First-principles data

Q: What does rev-vdW-DF2 give for MnPSe3 [R-3] (+3% shear strain between [11-20] and [1-100])?
A: The total magnetic moment per atom is 0.0 μB per atom.

Task: estimate the GLLB-SC result for monoclinic Rb4Si2GeCS2 [Cm] (+2.4% strain along [100], no Poisson relaxation).
Answer: calculated smallest valence-to-conduction band gap at the same k-point 2.706 eV

Q: What does MACE-MPA-0 (machine-learned potential) give for hexagonal gadolinium oxide (remark: without LO-TO splitting)?
A: The highest optical phonon frequency at Γ is 451 cm^-1.
Experiment gives Gd2O3 (Ia-3) a highest zone-centre phonon of 569 cm⁻¹ (powder, Raman).

Task: estimate the PBEsol result for MgZnO2 [R-3m] (-4.5% biaxial strain in the (0001) plane, other dimensions held).
Answer: E_strain 57.76 meV atom⁻¹ and mean in-plane normal stress in the tension-positive convention -23.41 GPa

Q: What does HSE06 give for a sheet of Sn2Ge2P2IBr (+1.5% biaxial strain in its plane) (remark: doubtful)?
A: The electron affinity (EA) is 4.1 eV.

Q: What does Tersoff (force field) give for orthorhombic SiC (silicon carbide) [Amm2] (biaxial ε∥ = +2%, (001) plane)?
A: The E_strain is 9.855 meV atom⁻¹ and the mean in-plane normal stress in the tension-positive convention is 7.205 GPa.

Q: What does GFN1-xTB (tight binding) give for trigonal HfSi3C4 [P3m1] (under an applied pressure of 3 GPa)?
A: The calculated smallest valence-to-conduction band gap at the same k-point is 1.335 eV.

Task: estimate the LDA result for rock-salt lead telluride [Fm-3m].
Answer: compression modulus 49 GPa
Measurements on it find a bulk modulus of 45.6 GPa (rock salt, 0 K, ultrasonic wave velocity in single crystal).